First-principles data

1. Y3GeTe2 (No. 71): r²SCAN computed band gap E_g 0.00 eV
2. Al2BAs3 (No. 119), (100) facet, 5.6 Å film: PBEsol γ_surf 0.86 J m⁻²
3. Co2Pd2Ni3 (No. 44), (100) facet, 5.1 Å film: EAM (force field) γ_surf 1.94 J m⁻²
4. Sc4BBr3Cl2 (C2/m), (010) surface, 7.2 Å film: r2SCAN+SOC DOS within ~0.2 eV of E_F 0.536 states/eV per atom
5. RbScGeCl6 (No. 149): PBEsol G_VRH 5.51 GPa, E_Hill 14.90 GPa, stiffness matrix element C11 32.88 GPa, stiffness matrix element C12 22.01 GPa, stiffness matrix element C13 12.03 GPa
6. Co2PtTe4 (No. 227), neutral interstitial Te, 28-atom cell, from the pure elements: PBEsol formation energy 2.89 eV
7. In2AlP3 (No. 6), neutral P on the Al site (site 2 of 2), 24-atom cell: r2SCAN+D3(BJ)-ATM computed HOMO-LUMO energy gap ΔE_HL 0.000 eV
8. La4Y6Pd3Pt (No. 1): PET-OMat-S (machine-learned potential) bulk modulus 45 GPa
9. TaW3GeSi7 (No. 99), Nb-for-W substitution (next to 10 Si), 8.33% Nb: r²SCAN length of lattice vector a 4.586 Å, unit-cell edge length c 7.957 Å, average distance from the dopant site to its 10 nearest neighbors 2.664 Å, atomic volume change ΔΩ/Ω_0 0.558 %
10. alpha-Sr2CrO4 (I4/mmm): HSE06 computed band gap E_g 0.00 eV; vs observed: Sr2CrO4 (I4/mmm): band gap = 0.3 eV (film, in-plane optical conductivity)
11. Pd2Au3Cu (No. 12), Co-for-Pd substitution (site 1 of 3), 1 in 12: vdW-DF-cx (remark: doubtful: it includes the strain energy of another functional's geometry) substitutional energy 1.12 eV
12. BaSrNiSbO6 (No. 216): PET-OMAD-S (machine-learned potential) (remark: doubtful: the cell and its end members may not have kept one structure) mixing energy relative to Ba2NiSbO6 and Sr2NiSbO6 in the Fm-3m structure 7.407 meV/atom
13. NbW6CN6 (No. 156): PET-OMat-S (machine-learned potential) heat of formation -0.37 eV per atom
14. BeO (No. 176): r²SCAN length of lattice vector a 6.398 Å, unit-cell edge length c 2.748 Å
15. Ca2Ag5Zn2 (P4/mmm), neutral Zn-on-Ca antisite (12-fold site), 36-atom cell, from the pure elements: PET-OMAD-S (machine-learned potential) formation energy 0.58 eV
16. La4RuZn2 (No. 12): r2SCAN+rVV10 DOS within ~0.2 eV of E_F 0.829 states/eV per atom
17. LaAuIn5 (No. 123), Pb-for-In substitution (12-fold site), 1 in 20: r2SCAN+rVV10 (remark: doubtful) substitutional energy 0.14 eV
18. Cs2PbCrCl6 (I4/m): PBEsol+DMFT largest local d moment surviving at long times in the paramagnet 3.863 μ_B, largest instantaneous d-shell magnetic moment 3.922 μ_B
19. Te2As2Se (No. 166), free-standing 2D crystal, 3 layers: HSE03 conduction band minimum below the vacuum level 4.06 eV
20. TiPdTe4 (No. 164), Ni-for-Pd substitution, 1 in 4: HSE06 (remark: doubtful: it includes the strain energy of another functional's geometry) substitutional energy 0.25 eV
21. PtZn3 (No. 139), (100) facet, 3.7 Å film: PBEsol computed band gap E_g 0.00 eV
22. Cd3Hg3S4Se2 (P3m1), As substituting for Se (next to 4 Cd), 1 in 6: SCAN+rVV10 (remark: doubtful: the moment doesn't fit the electron count, so bands are partly filled on this k-mesh) net spin magnetic moment per cell 0.579 μ_B, max. atomic spin moment m_s 0.193 μ_B
23. In3Ga3N4As2 (No. 8), neutral vacancy on the In sublattice (next to 1 N), 36-atom cell: rev-vdW-DF2 DOS within ~0.4 eV of E_F 0.124 states/eV per atom
24. PdAu3Cu2In3 (No. 189): r2SCAN+SOC (remark: doubtful: it includes the strain energy of another functional's geometry) heat of formation -0.16 eV per atom
25. ScVO3 (R-3), (0001) surface, 9.3 Å film: PBEsol DOS within ~0.2 eV of E_F 0.473 states/eV per atom, electron spin polarization in an energy window around E_F 98.39 %, max. atomic spin moment m_s 1.582 μ_B
26. Sc3Ga2N5, (001) slab, about 8 Å thick ({110} on the underlying cubic axes), with P for the outermost N: PBEsol DOS within ~0.2 eV of E_F 0.210 states/eV per atom
27. SrCa5Ag6 (No. 10): r²SCAN DOS within ~0.4 eV of E_F 0.661 states/eV per atom
28. SrFeO6I (P312), Te substituting for I, 1 in 6: r²SCAN (remark: not the ground state) net spin magnetic moment per cell 29 μ_B, max. atomic spin moment m_s 4.052 μ_B
29. cinnabar-type CdTe (P3121), Ni substituting for Cd, 1 in 12: PBEsol (remark: doubtful) substitutional energy 1.53 eV
30. InAl5As6 (No. 5), neutral vacancy on the In sublattice, 48-atom cell: r²SCAN computed widest gap in the density of states around E_F 1.233 eV, computed HOMO-LUMO energy gap ΔE_HL 0.306 eV
31. hexagonal YGaO3 (No. 185), Hg-for-Ga substitution, 1 in 6: TASK net spin magnetic moment per cell 1.004 μ_B, max. atomic spin moment m_s 0.189 μ_B
32. MgLaPdAg (No. 160): PBEsol min. optical phonon freq. at Γ (imag. as negative) 84.42 cm^-1